Calculated properties

With sX-LDA, we obtain for a (101)-oriented tetragonal TlAlPo₂ surface (#140) (10.7 Å thick film) a computed E_g (direct) of 1.167 eV. With DFT (PBEsol), we obtain for a (001)-oriented tetragonal V₂MoO₆ surface (#136) (16.5 Å thick film) a net magnetic moment μ of 0.00 μB/atom. Calculations on a Fe-for-Sb substitution (site 2 of 4) in rhombohedral Sb₄Te₃ (#166) (1 out of 32) with r2SCAN meta-GGA (remark: doubtful: the moment doesn't fit the electron count, so bands are partly filled on this k-mesh) yield a net magnetic moment of the simulation cell (spin only) of 3.957 μB and a maximum site-projected spin moment of 3.413 μB. With PET-OMat-S (machine-learned potential), we obtain for a (110)-oriented monoclinic Hf₂Nb₃TiC₆ surface (#12) (9.0 Å thick film) a surface energy of 2.19 J/m². With HSE06 hybrid DFT, we obtain for orthorhombic W₅Ag (#65) (remark: doubtful: it includes the strain energy of another functional's geometry) a heat of formation of 0.53 eV atom⁻¹. Calculations on a (111)-oriented cubic Rb₂TaCl₆ surface (#225) (11.5 Å thick film) with r2SCAN meta-GGA yield an electronic density of states near the Fermi level (within about 0.2 eV) of 1.172 states/eV per atom. With HISS, we obtain for a (11-20)-oriented trigonal KMgSbCl₆ surface (#149) (6.7 Å thick film) an ionization potential of 8.36 eV. Calculations on orthorhombic Ni₃Al₂ (#43) with r2SCAN meta-GGA yield a heat of formation of -0.51 eV atom⁻¹. With r2SCAN meta-GGA, we obtain for Fe6GaAl (P4/mmm) an electronic density of states near the Fermi level (within about 0.4 eV) of 0.455 states/eV per atom, a spin polarization ratio near the Fermi energy of -44.03 % and a maximum site-projected spin moment of 2.587 μB. Calculations on Ni6AuZn5 (P2/m) with HSE12 yield an electronic density of states near the Fermi level (within about 0.4 eV) of 0.221 states/eV per atom. Calculations on Cd substituting for Tl in DyTl3 (Pm-3m) (1 in 24) with HSE12s (remark: doubtful: the cells may be in different spin or electronic states, so their differences needn't come from the stated change) yield an electronic density of states near the Fermi level (within about 0.4 eV) of 0.290 states/eV per atom, a spin polarization ratio near the Fermi energy of 1.91 %, a net magnetic moment of the simulation cell (spin only) of 41.03 μB and a maximum site-projected spin moment of 5.115 μB. Calculations on the (11-20) surface of SrMgAg2Zn2 (P-3m1) (9.0 Å film) with MACE-MPA-0 (machine-learned potential) yield a surface energy of 0.70 J/m². With r2SCAN+D3(BJ), we obtain for a neutral Hf monovacancy (site 1 of 3) in trigonal Hf₃TiS₂Se₆ (#156) (supercell size: 48 atoms) (remark: doubtful: the moment doesn't fit the electron count, so bands are partly filled on this k-mesh) a computed energy gap between occupied and unoccupied states of 0.000 eV. With SOGGA, we obtain for the (100) surface of Rh2Pd (I4/mmm) (5.4 Å film) a WF of 4.78 eV. Calculations on a neutral Na monovacancy (site 2 of 2) in rhombohedral Na₂PbMnBr₆ (#146) (30-atom supercell, elemental reference states) with HSE06 hybrid DFT (remark: doubtful: it includes the strain energy of another functional's geometry) yield a formation energy E_f of 4.25 eV. Calculations on a (010)-oriented monoclinic MgCd₄SeTe₄ surface (#8) (4.5 Å thick film) with r2SCAN meta-GGA yield an ionization potential of 5.82 eV. Calculations on a neutral Li vacancy (site 3 of 5) in Li8TeSe3O16 (P2) (28-atom cell) with mTASK yield a net magnetic moment of the simulation cell (spin only) of 1 μB. Calculations on a neutral Ga vacancy (next to 2 Ga, 6 Zn and 4 Zr) in Zr2Zn3Ga3 (Pmmm) (32-atom cell, from the pure elements) with OFR2 (remark: doubtful: it includes the strain energy of another functional's geometry) yield a formation energy E_f of 2.02 eV. Calculations on CsNa2TaS4 (I-42m) with DFT (PBEsol) yield a static dielectric constant of 7.6. Calculations on the (100) surface of K2NaCdF6 (I4/m) (9.0 Å film) with HISS (remark: doubtful: the average over energy may be far from the value at the Fermi level itself, and can even change the other way) yield an electronic density of states near the Fermi level (within about 0.2 eV) of 0.820 states/eV per atom. Calculations on a neutral Ag monovacancy in tetragonal NaAg₂PS₄ (#121) (32-atom supercell, elemental reference states) with DFT (PBEsol) yield a formation energy E_f of 0.58 eV. With HSE06 hybrid DFT, we obtain for neutral interstitial O in trigonal CaInVF₆ (#149) (27-atom supercell, elemental reference states) (remark: doubtful: it includes the strain energy of another functional's geometry) a formation energy E_f of -0.29 eV. Experiment gives RbSb (P212121) a volume of 42.17 Å³/atom (diffraction). Calculations on RbSb (P212121) with SevenNet-l3i5 (machine-learned potential) yield an atomic volume of 44.7 Å3/atom. Calculations on a (10-10)-oriented hexagonal Pd₂AuZn₆ surface (#189) (19.1 Å thick film) with r2SCAN meta-GGA yield a computed band gap E_g of 0.00 eV. With HSE06 hybrid DFT, we obtain for a Ta-for-Y substitution in tetragonal YAuO (#129) (1 out of 8) a computed energy gap between occupied and unoccupied states of 0.000 eV. Calculations on an I-for-Cl substitution in monoclinic N₅S₅Cl (#15) (1 out of 4) with r2SCAN+D4 (remark: doubtful: it includes the strain energy of another functional's geometry) yield a ΔE_sub of 0.64 eV. With r2SCAN meta-GGA, we obtain for the (001) surface of KNaZnSe2 (C2/c) (8.1 Å film) a surface energy of 0.30 J/m². With r2SCAN meta-GGA, we obtain for a neutral Pt monovacancy (next to 7 Ag and 5 Pt) in monoclinic Pt₇Ag₅ (#10) (supercell size: 24 atoms) an electronic density of states near the Fermi level (within about 0.4 eV) of 0.764 states/eV per atom. With r2SCAN meta-GGA, we obtain for a neutral Ge monovacancy (next to 1 Ge and 4 Ru) in tetragonal La₂Ru₃RhGe₄ (#115) (supercell size: 30 atoms) an electronic density of states near the Fermi level (within about 0.4 eV) of 0.546 states/eV per atom. Calculations on a P-for-B substitution in cubic YB₆ (yttrium hexaboride) (#221) (1 out of 48) with HSE06 hybrid DFT (remark: doubtful: it includes the strain energy of another functional's geometry) yield a ΔE_sub of 3.59 eV. Calculations on a (100)-oriented tetragonal LaIr₂B₂C surface (#139) (5.8 Å thick film) with MACE-MPA-0 (machine-learned potential) yield a surface energy of 1.90 J/m². Calculations on a (100)-oriented tetragonal MgLaPd₂Al surface (#129) (8.5 Å thick film) with WC yield a WF of 3.21 eV.